Calculations on Sr2HfTiO6 (Amm2) (+3% biaxial strain in the (001) plane, other dimensions held) with r²SCAN (remark: doubtful) yield a minimum distance from Ti to its nearest neighbors of 1.847 Å.

With LDA, we obtain for orthorhombic iron selenide (Cmme) (+1.5% biaxial (001) strain at constant perpendicular cell length) a magnetic moment of 0.0 μB/atom.

Calculations on Pt3Pb2TeS (R3m) (-0.75% biaxial strain in the (0001) plane) with GGA-PBE yield an a-axis lattice constant of 6.262 Å, a c of 14.62 Å, a volumetric mass density of 11.63 g cm⁻³, a ⟨d_NN⟩ of 2.569 Å, a minimum distance from Te to its nearest neighbors of 2.605 Å and a longest Te bond length in the first coordination shell of 2.605 Å.

With GGA-PBE, we obtain for rhombohedral ordered Cs0.5K0.5F (R-3m) an average electron effective mass of 0.47 mₑ.

Calculations on monoclinic PbSi5Ge5C (Cm) with GFN1-xTB (tight binding) yield an average volume per atom of 22 Å3/atom.

With CHGNet 0.3.0 (machine-learned potential), we obtain for orthorhombic Ir2RuW (Pmm2) (uniaxial strain ε = +2% along [001]) an average volume per atom of 15 Å3/atom.

With GGA-PBEsol, we obtain for monoclinic Cr2Ta3HfC6 (C2) (in the ferromagnetic phase) an a-axis lattice constant of 5.400 Å, a length of lattice vector b of 9.163 Å, a c of 5.400 Å, a volumetric mass density of 11.83 g cm⁻³, a ⟨d_NN⟩ of 2.147 Å and an angle between the a and c axes of the conventional cell of 109.5 degrees.

Calculations on rhombohedral HfNiO3 (R-3) with GGA-PBE yield a frequency of the lowest Γ-point optical mode (negative values denote imaginary frequencies) of 117.3 cm⁻¹.

Calculations on ZrSe2 (P-3m1) (at 3 GPa) with HSE yield a theoretical minimum direct band gap of 1.424 eV. Measurements on ZrSe2 (P-3m1) at ambient pressure find a smallest direct gap of 1.61 eV.

Calculations on hexagonal NbVSe4 (P-6m2) with r²SCAN yield a magnetic moment of 0.2 μB/atom.

Calculations on tetragonal ordered In0.5Ga0.5Te (I4/mcm) (uniaxial strain ε = +2.4% along [001]) with GGA-PBE yield a frequency of the lowest Γ-point optical mode (negative values denote imaginary frequencies) of -51.33 cm⁻¹.

Calculations on trigonal ordered MoSe1.25Te0.75 (P3m1) with PET-OMat-S+D3(BJ) (machine-learned potential) yield an E_f of -0.5 eV atom⁻¹.

With HSE06@PBE, we obtain for tetragonal ordered Ge0.5Si0.5O2 (I41md) (uniaxial strain ε = -1% along [110]) a theoretical minimum direct band gap of 5.042 eV.

With PET-MAD-S 1.6+D3(BJ) (machine-learned potential), we obtain for trigonal ordered HfS0.4Se1.6 (P3m1) an average volume per atom of 25 Å3/atom.

Calculations on orthorhombic Pb2OFCl (Cmme) (+2.4% biaxial (001) strain at constant perpendicular cell length) with GGA-PBE yield a ⟨d_NN⟩ of 2.558 Å, a minimum distance from O to its nearest neighbors of 2.354 Å and a longest O bond length in the first coordination shell of 2.354 Å.

Calculations on cubic CdO (cadmium oxide) (F-43m) with MACE-MPA-0 (machine-learned potential) yield a Hill shear modulus of 17.81 GPa, a Hill-averaged Young's modulus of 50.08 GPa, a C11 of 100.0 GPa, a C12 of 83.82 GPa and a C44 of 29.97 GPa.

Calculations on orthorhombic ordered Sn0.75Ge0.25O2 (Pmmm) with SevenNet-l3i5 (machine-learned potential) yield an energy relative to the ordered Immm structure of 18.87 meV/atom.

With PBE+D3(BJ), we obtain for monoclinic Nb2W2Se7Te (Pm) an electronic DOS in a window of about ±0.4 eV centered on the Fermi energy of 0.470 states/eV per atom.

Calculations on Mn2ZrTiO6 (R3) with GGA-PBEsol (remark: without LO-TO splitting) yield a highest Γ-point phonon frequency of 626 cm⁻¹.

Calculations on 4H-germanium (P63/mmc) ((10-10) biaxial strain, ε = -1.5%) with Tersoff (force field) yield an average volume per atom of 22 Å3/atom. Measurements on unstrained Ge (Fd-3m) find a volume of 22.63 Å³/atom (298 K, diffraction).

With GGA-PBEsol, we obtain for Hf8C5 (R-3m) an average volume per atom of 15 Å3/atom.

With PET-OMat-S (machine-learned potential), we obtain for monoclinic AlGaIn2N4 (Cm) an E_f of -0.4 eV atom⁻¹.

With r²SCAN, we obtain for tetragonal CdPbSe2 (I4/mcm) an average volume per atom of 25 Å3/atom.

Calculations on a two-dimensional crystal of Cu2WS4 (copper tungsten sulfide) with GGA-PBEsol yield a m_h* (harmonic average over directions) of 0.546 mₑ.

With LAK, we obtain for monoclinic Y2La4O9 (C2/m) ((001) biaxial strain, ε = +3%) a theoretical minimum direct band gap of 4.432 eV.

With HSE06@PBE, we obtain for molybdite (molybdenum trioxide) (uniaxial strain ε = +2% along [100]) a theoretical VBM–CBM gap of 3.3 eV. In experiments on MoO3 (Pnma), the band gap is 3.1 eV (n-type).

Calculations on monoclinic Ir3TiO8 (C2/m) (under an applied pressure of 5 GPa) with vdW-DF yield an electronic DOS in a window of about ±0.4 eV centered on the Fermi energy of 0.432 states/eV per atom.

Calculations on tetragonal VTaS5 (I4mm) (under an applied pressure of 8 GPa) with GGA-PBEsol yield a volumetric mass density of 4.374 g cm⁻³, a ⟨d_NN⟩ of 2.148 Å, a minimum distance from S to its nearest neighbors of 2.004 Å, a longest S bond length in the first coordination shell of 2.330 Å and a ΔV/V of -31.49 %.

With PBEsol+D3(BJ), we obtain for In2Al2As3P (P1) (remark: doubtful: it includes the strain energy of another functional's geometry) an E_f of -0.3 eV atom⁻¹.

With GGA-PBEsol, we obtain for rock-salt SnSe (Fm-3m) (+0.8% biaxial strain in the (001) plane) a volumetric mass density of 6.181 g cm⁻³, a ⟨d_NN⟩ of 2.965 Å, a minimum distance from Sn to its nearest neighbors of 2.965 Å, a longest Sn bond length in the first coordination shell of 2.993 Å and an ε_zz (z normal to the (001) plane) of -0.121 %. In the lab, unstrained SnSe (Pnma) shows a density of 6.13 g/cm³.

With GGA-PBE, we obtain for cubic TiO2 (titanium dioxide) (Fd-3m) (uniaxial strain ε = -1.6% along [001]) an average high-frequency dielectric constant of 3.224, a n_∞ (orientational average) of 1.796 and an optical birefringence (extraordinary minus ordinary) of -0.022. In the lab, unstrained TiO2 (phase not stated) shows a refractive index of 2.9 (at 488 nm, 298 K). In the lab, unstrained TiO2 (rutile, P42/mnm) shows an electronic permittivity of 7.37 (weighted mean over directions) and a size of the birefringence of 0.28 (at 589 nm).

Calculations on rhombohedral Ru3Mo2 (R-3m) with RPBE yield an E_f of 0.1 eV atom⁻¹.